DFT results

With GAM, we obtain for a (010) film of Ti3Ir2NiIn2Al (about 13 Å thick (on the ordered crystal's own axes), with Ga for the outermost In) a density of states within about 0.2 eV of the Fermi level of 0.810 states/eV per atom.

With HSE06, we obtain for a (1 0 0) slab of Te2 Y1 (No. 129) (15.3 Å thick film) a calculated band gap of 0.0 eV.

Calculations on B2 Ba2 N6 Pb1 Sr3 (No. 107) with r2SCAN yield a volume of 19 Å³/atom.

With MACE-MPA-0 (machine-learned potential), we obtain for a (0 0 1) slab of Ag1 Cl1 Cs2 (No. 63) (19.5 Å thick film) a surface energy of 0.2 J/m2.

Calculations on a (1 0 0) slab of Cd5 S2 Se3 (No. 5) (18.9 Å thick film) with LDA yield an ionization energy of 5.7 eV.

Calculations on Ru with LDA yield a density of states within about 0.4 eV of the Fermi level of 0.813 states/eV per atom.

With HSE06, we obtain for a cobalt dopant on a titanium site in TiO2-II (No. 60) (1/8 substitution) a calculated widest gap near the Fermi level of 1.845 eV, a calculated gap between filled and empty levels of 1.845 eV, a net spin moment of the cell of 5 μB and a largest spin moment on one atom of 3.292 μB. When TiO2 (Pbcn) is measured, the band gap is 3.18 eV (powder, nanostructure, valence-loss EELS and UV-VIS diffuse reflectance).

Calculations on Ge1 In2 (No. 225) with PBEsol yield a volume of 26 Å³/atom.

With evGW0@PBEsol, we obtain for Ga2 Ge1 O8 Sc2 (No. 12) a calculated widest gap near the Fermi level of 5.262 eV and a calculated gap between filled and empty levels of 5.262 eV.

With HSE06, we obtain for Mn3 Pt1 Rh2 (No. 164) (remark: doubtful: it includes the strain energy of another functional's geometry) an energy of formation of -0.6 eV/atom.

Calculations on Rh8In (I4/mmm) with PET-OMat-S (machine-learned potential) yield a bulk modulus of 213 GPa.

Calculations on Cs8K2Cu2O4TeS (I4/mmm) with MACE-MPA-0+D3(BJ) (machine-learned potential) yield an energy of formation of -1.1 eV/atom.

With HSE06, we obtain for the (110) surface of Pd8AgGa2 (C2/m) (7.6 Å film) a calculated band gap of 0.0 eV.

With HSE06, we obtain for a neutral Te interstitial in MgZn6Te7 (R3m) (42-atom cell) a calculated widest gap near the Fermi level of 2.207 eV and a calculated gap between filled and empty levels of 2.207 eV.

Calculations on Ga4 S1 Se3 (No. 26) with PET-OMat-S+D3(BJ) (machine-learned potential) yield a shear modulus (Hill average) of 19.04 GPa, a Young's modulus (Hill average) of 47.24 GPa and a Poisson's ratio (Hill average) of 0.240.

Calculations on a (1 0 1) slab of Fe4 Ni1 Pt5 (No. 123) (10.6 Å thick film) with HSE06 yield a calculated band gap of 0.0 eV.

Calculations on the (11-20) surface of Pt3Ni (R-3m) (8.2 Å film) with SevenNet-l3i5 (machine-learned potential) yield a surface energy of 1.7 J/m2.

Calculations on a (1 0 0) slab of P2 Zn1 (No. 33) (18.4 Å thick film) with HISS yield a calculated smallest direct gap of 2.677 eV. Experiment gives bulk P2 Zn1 (P43212) a smallest direct gap of 2.46 eV (at an unstated temperature).

Calculations on a phosphorus dopant on a sulfur site (site 4 of 8) in Nb1 S8 Ta2 W1 (No. 156) (1/32 substitution) with r2SCAN+rVV10 (remark: doubtful: the cells may differ in a second way, such as a distortion that only some of them made, so their differences needn't come from the stated change) yield a density of states within about 0.4 eV of the Fermi level of 0.472 states/eV per atom.

With LDA, we obtain for Ga6 Ni5 (No. 12) a density of states within about 0.4 eV of the Fermi level of 0.423 states/eV per atom.

Calculations on F12 Pb1 Pd2 Sn1 (No. 166) with HSE06 (remark: doubtful: the cell and its end members may not have kept one structure) yield an energy of mixing from PdPbF6 and PdSnF6 in the R-3m structure of -0.237 meV/atom.

With HSE06, we obtain for SrAgTeBr (P4/nmm) a lattice constant a of 4.812 Å, a lattice constant c of 9.949 Å, a density of 5.809 g/cm³, a mean distance to the nearest neighbour of 3.011 Å and a mean distance from Te to its 4 nearest neighbours of 2.932 Å.

Calculations on a niobium dopant on a tantalum site (site 5 of 5) in C2 N3 Ta5 (No. 8) (1/15 substitution) with HSE06 yield a substitution energy of 0.0 eV.

Calculations on a germanium dopant on a silicon site in Ba3 Ga3 Nb1 O14 Si2 (No. 150) (1/4 substitution) with r2SCAN+rVV10 yield a calculated widest gap near the Fermi level of 4.082 eV and a calculated gap between filled and empty levels of 4.082 eV.